Simulation summary

Task: estimate the MACE-MPA-0 (machine-learned potential) result for Ba3PbS4 (space group Pm-3m).
Answer: lowest ω_opt(Γ) (< 0 if imaginary) -119.4 cm⁻¹

Q: What does SevenNet-l3i5 (machine-learned potential) give for TiTaNbC3 (space group I4mm, #107)?
A: The lowest ω_opt(Γ) (< 0 if imaginary) is 123.4 cm⁻¹.

Task: estimate the PET-OMat-S+D3(BJ) (machine-learned potential) result for wurtzite cuprous chloride (-1% axial strain in the [1-100] direction).
Answer: lowest ω_opt(Γ) (< 0 if imaginary) 25.22 cm⁻¹

Task: estimate the PET-OMat-S (machine-learned potential) result for Cu2ZnPbS4 (space group Pmn21, #31).
Answer: lowest ω_opt(Γ) (< 0 if imaginary) 40.51 cm⁻¹

Task: estimate the MACE-MPA-0 (machine-learned potential) result for Pb2ZrRuO6 (space group R3m, #160).
Answer: lowest ω_opt(Γ) (< 0 if imaginary) -96.14 cm⁻¹

Q: What does PET-MAD-S 1.6 (machine-learned potential) give for AuCu3-type ThSn3 (space group Pm-3m) (-3% biaxial strain in the (001) plane, other dimensions held)?
A: The lowest ω_opt(Γ) (< 0 if imaginary) is 70.00 cm⁻¹.

Task: estimate the PET-OMAD-S (machine-learned potential) result for Ti2SiGe (space group Immm, #71).
Answer: lowest ω_opt(Γ) (< 0 if imaginary) 122.1 cm⁻¹

Q: What does PBEsol+U give for Pb2ZrTiO6 (lead zirconate titanate 50/50) (space group Pmm2, #25) (initialized in orthorhombic Pmm2)?
A: The lowest ω_opt(Γ) (< 0 if imaginary) is 40.46 cm⁻¹.

Task: estimate the GGA-PBEsol result for K3NaS2O8 (space group P-3m1, #164) (under 7.5 GPa pressure).
Answer: lowest ω_opt(Γ) (< 0 if imaginary) 69.00 cm⁻¹, relative permittivity εr (electronic contribution, averaged over directions) 2.539, mean long-wavelength refractive index 1.593 and ne − no 0.023
In the lab, K3NaS2O8 (glaserite, P-3m1) at ambient pressure shows a size of the birefringence of 0.006. In the lab, K3NaS2O8 (P-3m1) at ambient pressure shows a refractive index of 1.499 (powder, at 589 nm, along c, grain immersion).

Task: estimate the PET-OMat-S (machine-learned potential) result for Na6CSe (space group R-3m).
Answer: lowest ω_opt(Γ) (< 0 if imaginary) -39.71 cm⁻¹

Q: What does PET-OMat-S (machine-learned potential) give for a two-dimensional (2D) nanosheet of Cd2AsI (keeping the Cd2AsBr lattice)?
A: The lowest ω_opt(Γ) (< 0 if imaginary) is 32.38 cm⁻¹.

Q: What does Vashishta (force field) give for coesite (SiO2) (space group C2/c)?
A: The lowest ω_opt(Γ) (< 0 if imaginary) is 69.56 cm⁻¹.

Task: estimate the GFN1-xTB (tight binding) result for WMo3S5Se3 (space group Pm, #6) (remark: doubtful: it relaxed to a cell whose proportions differ from the given one's by over 8%).
Answer: lowest ω_opt(Γ) (< 0 if imaginary) 17.91 cm⁻¹

Q: What does optB88-vdW give for WPt (space group P4/mmm, #123) (-4.5% axial strain in the [110] direction)?
A: The lowest ω_opt(Γ) (< 0 if imaginary) is 81.32 cm⁻¹.

Q: What does PET-OMat-S (machine-learned potential) give for AlSnTe2 (space group P4/mmm, #123) (keeping the InSnTe2 lattice)?
A: The lowest ω_opt(Γ) (< 0 if imaginary) is -74.17 cm⁻¹.

Q: What does PET-MAD-S 1.6 (machine-learned potential) give for Ga2PSb (space group R3m)?
A: The lowest ω_opt(Γ) (< 0 if imaginary) is 61.14 cm⁻¹.